ZrVAs2 (space group P63mc), on the lattice of ZrTiAs2 / hybrid DFT (HSE06) / calculated band gap: 0.00 eV
rubidium iodate (RbIO3) (space group R3m, rhombohedral) / hybrid DFT (HSE06) / calculated band gap: 3.95 eV [measured: band gap = 4.0 eV (powder)]
Ba2CuZnAl2 (space group P-6m2, hexagonal) / DFT (r2SCAN) / density: 4.376 g/cm³ / mean distance to the nearest neighbour: 2.884 Å / lattice constant a: 4.375 Å / lattice constant c: 10.48 Å / mean distance from the Al site to its 3 nearest neighbours: 2.526 Å
MgGa2Se2Te2 (space group C2, monoclinic) / DFT (r2SCAN) / hole mass (harmonic mean over directions): 0.360 m_e / highest zone-centre vibration of the computed cell: 267.4 cm⁻¹
Ta4Cu (space group Fmmm, orthorhombic) / PET-OMAD-S (machine-learned potential) / volume: 16.5 Å³ per atom
HfFeIrTl (space group F-43m) / MACE-MPA-0 (machine-learned potential) / bulk modulus: 161 GPa
Ag4InGa3Sb4 (space group Pm, monoclinic) / DFT (PBEsol) / calculated band gap: 0.00 eV
TiV2C2 (space group R-3m, rhombohedral) / SG4 / volume: 10.4 Å³ per atom
Rh2NiSb (space group I4/mmm) / HISS / volume: 14.3 Å³ per atom
Ta2SbAsO10 (space group P-4) / rMS-RPBEl / mean electron mass: 0.52 electron masses
MgZn2O3 (space group P3m1), +4.5% biaxial strain in the (0001) plane, other dimensions held / DFT (r2SCAN) / calculated band gap: 1.60 eV [measured: MgZn2O3 (alloy, P63mc): band gap = 3.99 eV (film, optical transmission)]
CsHF (space group C2/m), -0.75% uniaxial strain along [100] / PET-OMAD-S (machine-learned potential) / volume: 22.4 Å³ per atom